Within DFT-PBEsol, W on the Nb site in TiNbCN in P4/mmm (1/8 substitution) is found to have a lattice parameter along the a axis of 3.072 Å, a cell length c of 4.312 Å, an average bond length at the dopant site (6 nearest neighbors) of 2.149 Å and a relative change in volume per atom of -0.544 %. Within SevenNet-l3i5 (machine-learned potential), Hf₂N₂S (112̄0) in P6₃/mmc (5.3 Å thick) is found to have a surface energy σ of 1.1 J m⁻². α-SrSi₂ (0 0 1) (8.1 Å thick) was studied in DFT-r2SCAN, where its surface energy σ equals 0.9 J m⁻². InAuSb₂ in R3m was studied in DFT-PBE, where its lattice parameter along the a axis equals 4.523 Å and its cell length c equals 22.40 Å. Within MACE-MPA-0 (machine-learned potential), Zn substituting for Pt in L12 TiPt3 in Pm-3m (1 in 24) is found to have a substitution energy E_sub of 0.7 eV. Nb on the Ge site in Zn₂HfGeO₆ in R3 (1/4 substitution) was studied in DFT-PBEsol, where its total magnetic moment per cell equals 0.924 μ_B. An isolated sheet of PbSeO₃ in P2₁/m (1-layer slab) was studied in DFT (LDA), where its ionization potential equals 5.9 eV. Within EAM (force field), Ti₂MoAl (1 1 0) in Fm3̄m (8.9 Å thick) is found to have a surface energy σ of 1.4 J m⁻². BiSbSe2Te in R3m was studied in r2SCAN+D3(BJ), where its lattice parameter along the a axis equals 4.174 Å, its cell length c equals 29.61 Å, its ρ equals 6.873 g/cc, its mean NN distance equals 2.900 Å and its average layer spacing d_avg equals 9.870 Å. In experiments on BiSbSe2Te (R3m), a = 4.16, c = 29.41 Å (powder XRD of crushed crystals). CaC2-II in C2/c was studied in PET-MAD-S 1.6+D3(BJ) (machine-learned potential), where its volume equals 16 Å³ per atom. As measured, CaC2 (P-1) has a volume of 16.32 Å³/atom (diffraction). Within PET-OMAD-S (machine-learned potential), Ca3Hg3AsP2 in P-6 is found to have an enthalpy of formation of -0.6 eV/atom. Cs₂Li₂Br₃Cl in P4mm was studied in DFT-PBEsol, where its electron effective mass m* equals 0.36 m_e.